Computed values

Q: What does rVV10 give for C18H12N2Se2 (C2)?
A: The V/N is 11.0 Å³/atom.

Task: estimate the PET-MAD-S 1.6 (machine-learned potential) result for CsSrBiBr6 (No. 163).
Answer: V/N 45.1 Å³/atom

As measured, unstrained MoNi3 (Pmmn) has a volume of 11.90 Å³/atom (diffraction).
Q: What does DFT-r2SCAN give for MoNi3 (No. 59) (biaxial ε∥ = -2.4%, (010) plane)?
A: The V/N is 11.2 Å³/atom.

Task: estimate the DFT-PBEsol result for CuMn2NbO6 (No. 146).
Answer: V/N 10.4 Å³/atom

Q: What does SevenNet-0 (machine-learned potential) give for FeIr3Ni2 (No. 65)?
A: The V/N is 12.7 Å³/atom.

Task: estimate the DFT-HSE06 result for CaCu2In (No. 166).
Answer: V/N 21.5 Å³/atom

Task: estimate the PET-OMAD-S (machine-learned potential) result for As4Te3 (No. 166) (biaxial ε∥ = -0.8%, (0001) plane).
Answer: V/N 24.7 Å³/atom

Q: What does DFT-r2SCAN give for CrCo2 (No. 63) (biaxial ε∥ = +2%, (001) plane)?
A: The V/N is 10.6 Å³/atom.

Task: estimate the DFT-HSE06 result for Zr3ReAl3Si2 (No. 189).
Answer: V/N 17.2 Å³/atom

Task: estimate the DFT-PBEsol result for BaCaTi2O6 (No. 38) (biaxial ε∥ = -3%, (010) plane).
Answer: V/N 11.6 Å³/atom

Task: estimate the rVV10 result for Kr (P63/mmc) (remark: doubtful: two programs disagree under rVV10).
Answer: V/N 42.5 Å³/atom

Experiment gives La2CuO4 (Cmce) a volume of 13.58 Å³/atom (diffraction).
Task: estimate the DFT-PBEsol result for orthorhombic La2CuO4.
Answer: V/N 13.3 Å³/atom

Task: estimate the MACE-MPA-0 (machine-learned potential) result for Li4FeP2 (No. 71).
Answer: V/N 21.0 Å³/atom

Task: estimate the DFT-PBEsol result for Ba2Ag6In (No. 164).
Answer: V/N 23.8 Å³/atom

Task: estimate the DFT-r2SCAN result for Na2BaSrB2O6 (No. 8) (biaxial ε∥ = +1%, (100) plane).
Answer: V/N 13.0 Å³/atom

Task: estimate the optPBE-vdW result for TiCoGeSi (No. 31).
Answer: V/N 13.9 Å³/atom

Q: What does DFT (LDA) give for Ca2AuO2I (No. 166) (biaxial ε∥ = -0.75%, (10-10) plane)?
A: The V/N is 19.8 Å³/atom.

Task: estimate the DFT-r2SCAN result for In6N3PAs2 (No. 156) (P3m1 configuration, 33% heteroatomic pairs).
Answer: V/N 21.1 Å³/atom

Task: estimate the r2SCAN+D3(BJ) result for MoNbS4 (No. 59).
Answer: V/N 18.7 Å³/atom

Q: What does r2SCAN+D3(BJ) give for Hf5Se9Te (No. 156)?
A: The V/N is 25.6 Å³/atom.

Task: estimate the CHGNet 0.3.0 (machine-learned potential) result for IrAg7 (No. 225).
Answer: V/N 17.4 Å³/atom

Q: What does DFT-PBEsol give for In4NPAs2 (No. 156)?
A: The V/N is 24.1 Å³/atom.

Task: estimate the DFT-HSE06 result for Cs2TlAs (No. 38).
Answer: V/N 45.0 Å³/atom

In experiments on MoB (I41/amd) at ambient pressure, the volume is 10.23 Å³/atom (diffraction).
Q: What does DFT-r2SCAN give for tetragonal MoB (pressure: 4 GPa)?
A: The V/N is 10.2 Å³/atom.

Q: What does DFT-PBEsol give for Fe6CoSi7 (No. 123)?
A: The V/N is 10.2 Å³/atom.

Task: estimate the EAM (force field) result for Ni3Pt4Cu (No. 123) (pressure: 10 GPa).
Answer: V/N 12.1 Å³/atom

As measured, TaC (Fm-3m) has a volume of 11.04 Å³/atom (diffraction).
Task: estimate the DFT-PBEsol result for TaC (No. 194) (starting prototype: NiAs).
Answer: V/N 11.5 Å³/atom

Measurements on SrTa2O6 (Pnma) find a volume of 13.12 Å³/atom (diffraction).
Q: What does MS0 give for SrTa2O6 (No. 162)?
A: The V/N is 14.5 Å³/atom.

Task: estimate the SevenNet-l3i5 (machine-learned potential) result for Zr2CrAg (P4/mmm) (+1% biaxial strain in the (001) plane).
Answer: V/N 18.6 Å³/atom

Measurements on Ca2SnO4 (Pbam) find a volume of 13.02 Å³/atom (diffraction).
Task: estimate the PET-MAD-S 1.6 (machine-learned potential) result for Ca2SnO4 (No. 55).
Answer: V/N 13.0 Å³/atom

Task: estimate the DFT-PBEsol result for Cd3ZnSSe3 (No. 156) (-0.75% [1-100] uniaxial strain).
Answer: V/N 25.8 Å³/atom

Q: What does PET-OMat-S (machine-learned potential) give for NbV3Co4Si4 (Pm)?
A: The V/N is 12.4 Å³/atom.